formula, space group, system, theory, remark, result, experimental value
orthorhombic Ga3AlP4, "Amm2, no. 38", -1% biaxial strain parallel to (001), PBEsol+D3, -, hole mass (harmonic mean over directions) 0.225 m_e, -
tetragonal PbCl2 (lead chloride), "P42/mnm, no. 136", -, r2SCAN meta-GGA, -, calculated band gap 3.5 eV, "PbCl2 (orthorhombic, Pnma): band gap 4.88 eV (298 K)"
monoclinic IrPt2NiSi4, "Pm, no. 6", -, DFT-LDA, -, lattice constant a 5.348 Å; lattice constant b 3.485 Å; lattice constant c 5.885 Å; density 11.41 g/cm³; mean distance to the nearest neighbour 2.359 Å; β of the conventional cell 90.03 °, -
orthorhombic Ta2NbW3, "Cmmm, no. 65", +2% biaxial strain parallel to (001), DFT-LDA, -, density of states within about 0.2 eV of the Fermi level 0.716 states/eV per atom, -
monoclinic sodium hydroxide, "P21/m, no. 11", -, CHGNet 0.3.0 (machine-learned potential), doubtful, volume 11 Å³/atom, volume 10.98 Å³/atom (diffraction)
AgTaO3, Pm-3m, -, AM05, -, volume 12 Å³/atom, AgTaO3 (R3c): volume 12.10 Å³/atom (diffraction)
hexagonal KMgScH6, "P-6m2, no. 187", -, r2SCAN meta-GGA, -, formation energy -0.2 eV/atom, -
trigonal SrCdSnH2, "P3m1, no. 156", -, DFT (PBEsol), -, volume 18 Å³/atom, -
rhombohedral TiFeO3, "R3c, no. 161", -, DFT (PBE), -, volume 10 Å³/atom, TiFeO3 (R-3): volume 10.53 Å³/atom (diffraction)
Li2CdPb, Fm-3m, on the lattice of Li2CdSb, DFT-LDA, -, density of states within about 0.2 eV of the Fermi level 0.323 states/eV per atom, -
wurtzite zinc sulfide, -, initial structure: wurtzite, r2SCAN meta-GGA, without LO-TO splitting, highest zone-center phonon frequency 339 cm-1, "ZnS (F-43m): highest zone-centre phonon 278 cm⁻¹ (at 16 K, by Raman scattering)"
Mg4I5Br3, -, "sheet, +3% biaxial strain in its plane", HSE06@PBE, -, calculated smallest direct gap 4.726 eV, -